DFT results

compound, symmetry, case, lab value, theory, remark, result
YNbSe₄, I4₁/a, at p = 2 GPa, -, DFT-HSE06, -, calculated minimum direct energy gap 1.105 eV
Nb3PtS6Se2, P3m1, -, -, MACE-MPA-0 (machine-learned potential), doubtful: it includes the strain energy of another functional's geometry, E_form -0.77 eV per atom
Fe₃Pt₂Ni₅, P3m1, -, -, EAM (force field), -, B0 158 GPa
CaSnC₂O₆, R3̄, -, -, QSGW, -, calculated minimum direct energy gap 6.710 eV
In₃B₂Sb₃P₂, C2/m, -, -, DFT-PBEsol, -, E_form 0.23 eV per atom
YbMn2Ge2, I4/mmm, +0.8% biaxial strain in the (001) plane, -, LDA+SOC, not the ground state; 4f moments left out, magnetic moment 0.92 μB/atom
Ce₂AgAuSn₂, P3m1, -, -, DFT-PBEsol, -, magnetic moment 0.33 μB/atom
CrMoB₄, P6/mmm, -, -, DFT-PBEsol, -, V/N 8.0 Å³/atom
Ir₃Pt₉Al₄, Amm2, -, -, DFT-PBEsol, -, E_form -0.60 eV per atom
CsCdSb, P6₃mc, -, -, DFT-r2SCAN, -, V/N 45.2 Å³/atom
MgPd2Ga, Fm-3m, -, -, DFT (LDA), -, V/N 14.3 Å³/atom
C₂H₈ClN₅O, P1̄, uniaxial strain ∥ [001]: -3%, "unstrained C2H8ClN5O (P-1): volume 9.67 Å³/atom (120 K, diffraction)", rVV10, -, V/N 9.5 Å³/atom